Compound & Case & Functional & Calculated band gap [eV] & measured \\
\hline
2H-WSSe & sheet, 2L & DFT (LDA) & 0.97 & WSSe (P3m1): optical gap 1.9 eV (film, 1 layer, 0 K, photoluminescence) \\